Calculated properties

We ran DFT (PBEsol) on PdNiSi2 in P21, #4 and found that its average volume per atom is 12.6 A^3/atom.
We ran DFT (PBE) on Zr3NbC4 in R-3m, #166 and found that its average volume per atom is 12.6 A^3/atom.
We ran PET-OMAD-S (machine-learned potential) on Ta5Nb in P2/m, #10 and found that its average volume per atom is 17.7 A^3/atom.
Experimentally, MoP (P-6m2) has a volume of 14.35 Å³/atom (diffraction). We ran DFT (LDA) on MoP (molybdenum monophosphide) in P63/mmc, #194 and found that its average volume per atom is 13.9 A^3/atom.
When BO2N in Pmm2, #25 is calculated with PBE+D3(BJ), the average volume per atom is 8.8 A^3/atom.
As measured, CsCNS (Pnma) has a volume of 26.31 Å³/atom (diffraction). When CsCNS in Pnma, #62 is calculated with r2SCAN+D3(BJ)-ATM, the average volume per atom is 26.1 A^3/atom.
When Si4Ge3C in P-43m, #215 is calculated with DFT (PBEsol), the average volume per atom is 18.1 A^3/atom.
We ran SevenNet-l3i5 (machine-learned potential) on CoAuTl2Al2 in R-3m and found that its average volume per atom is 20.9 A^3/atom.
When ordered Zn0.5Cd0.5Te0.25Se0.5S0.25 in P2, #3 is calculated with Stillinger-Weber (force field), the average volume per atom is 25.9 A^3/atom.
When HfSn3Zr4S16 in C2/m, #12 is calculated with PBE+D3(BJ), the average volume per atom is 22.3 A^3/atom.
When ordered Ga0.5Al0.5As0.5P0.5 in P3m1, #156 is calculated with MACE-MPA-0+D3(BJ) (machine-learned potential), the average volume per atom is 21.5 A^3/atom.
We ran DFT (PBE) on Ta3Ti5Si8 in Pmm2, #25 and found that its average volume per atom is 15.1 A^3/atom.
When LiAgTa2O6 in R32 is calculated with DFT (PBEsol), the average volume per atom is 11.4 A^3/atom.
When BiSbTe3 in C2/m, #12 is calculated with PBE+D3(BJ), the average volume per atom is 32.6 A^3/atom.
We ran DFT (PBEsol) on HfNi2Si2 in I4/mmm, #139 and found that its average volume per atom is 13.3 A^3/atom.
When CaY2Te4 in P2/m, #10 is calculated with DFT (r2SCAN), the average volume per atom is 35.0 A^3/atom.